Simulation summary

PBE0@PBE run on magnesium zinc oxide MgZn3O4 [Pm-3m] finished: computed bandgap = 3.50 eV; vs observed: MgZn3O4 (alloy, P63mc): band gap = 3.83 eV (film, optical absorption)
optB88-vdW run on ε-TaN [P-62m] finished: computed bandgap = 0.00 eV; vs observed: band gap = 0 eV (ε, hexagonal, a metal, no gap)
r2SCAN+rVV10 run on InGaSSe [R3m], freestanding sheet, 2-layer finished: computed bandgap = 1.50 eV
HSE06 hybrid DFT run on Te5Se [C2], (100) face, 11.8 Å thick film finished: computed bandgap = 1.08 eV
GW (G0W0 from PBE) run on Rb-Li-Au compound Rb2LiAu3 [P-3m1] finished: computed bandgap = 0.70 eV
HSE06 hybrid DFT run on SrCaAsBr [P4/mmm] finished: computed bandgap = 0.41 eV
DFT (PBE) run on potassium fluoride KF, thin film exposing the (001) face, thickness: approx. 14 Å finished: computed bandgap = 5.17 eV
DFT-LDA run on BN [P-6m2], freestanding sheet, 5-layer finished: computed bandgap = 4.18 eV; vs observed: BN (P-6m2): optical gap = 5.83 eV (film, 1 layer, UV-vis absorption)
r2SCAN meta-GGA run on hafnium oxide HfO2 [C2/m], (100) face, 18.9 Å thick film finished: computed bandgap = 4.05 eV; vs observed: HfO2 (phase not stated): band gap = 6.0 eV (gate dielectric)
MS2 run on zinc-blende GaN, (110) face, 11.1 Å thick film finished: computed bandgap = 1.75 eV; vs observed: bulk GaN (zincblende, F-43m): band gap = 3.3 eV (0 K)
r2SCAN+D3(BJ) run on iridium bromide IrBr3 [C2/m] finished: computed bandgap = 1.76 eV
PBE0@PBE run on rubidium bismuth fluoride RbBiF4 [R-3m] finished: computed bandgap = 6.91 eV
HSE06 hybrid DFT run on TiZr2S6, sheet finished: computed bandgap = 1.38 eV
DFT (PBE) run on CSi3 [P3m1], (11-20) surface, 6.7 Å film finished: computed bandgap = 0.15 eV
RPBE run on In2PSb [P3m1], (11-20) face, 6.6 Å thick film finished: computed bandgap = 0.75 eV
DFT (PBEsol) run on Ti4CS [I-4m2], (100) face, 4.5 Å thick film finished: computed bandgap = 0.00 eV
DFT (PBE) run on Ti-Mo compound TiMo [P2_1/m], (001) face, 15.2 Å thick film finished: computed bandgap = 0.00 eV
HSE03 run on V2Cl2FBr3, freestanding sheet finished: computed bandgap = 2.23 eV
DFT (PBE) run on tantalum phosphide TaP [P-6m2], (11-20) face, 11.6 Å thick film finished: computed bandgap = 0.00 eV; vs observed: bulk TaP (I41md): band gap = 0 eV (metallic, no gap)
DFT (PBEsol) run on aluminum tantalum oxide AlTaO4 [I4_1md] finished: computed bandgap = 2.57 eV
HSE06+D3(BJ)-ATM run on Au2BrCl [I4_1md] finished: computed bandgap = 2.40 eV
DFT (PBEsol) run on ScVGe4 [F222], (110) surface, 4.3 Å film finished: computed bandgap = 0.00 eV
PBE+D3(BJ) run on As2Se3 [C2/m], freestanding sheet, 3-layer finished: computed bandgap = 0.69 eV; vs observed: bulk As2Se3 (amorphous): optical gap = 1.76 eV (Tauc plot)
vdW-DF run on calcium iron phosphide CaFe2P2 [I4/mmm] finished: computed bandgap = 0.00 eV
r2SCAN meta-GGA run on delta-ZnCl2 finished: computed bandgap = 4.71 eV
HSE06@PBE run on Mg2SiGeO6 [Cm] finished: computed bandgap = 5.34 eV
HSEsol run on Al2PAs [R3m], (11-20) face, 11.9 Å thick film finished: computed bandgap = 1.74 eV
HSE06@PBE run on magnesium zinc selenide MgZnSe2 [P3m1], (11-20) face, 8.2 Å thick film finished: computed bandgap = 3.38 eV
HSE06 hybrid DFT run on InScAl2O6 [R3] finished: computed bandgap = 5.20 eV
HSE06@PBE run on diamond cubic Si, (111) face, H-capped slab of thickness 15.7 Å finished: computed bandgap = 1.51 eV; vs observed: bulk Si (diamond, Fd-3m): band gap = 1.17 eV
HSE06@PBE run on MoSSe, freestanding sheet finished: computed bandgap = 2.21 eV
HSE06@PBE run on Al4P2AsSb [Cm], (010) surface, 10.1 Å film finished: computed bandgap = 1.32 eV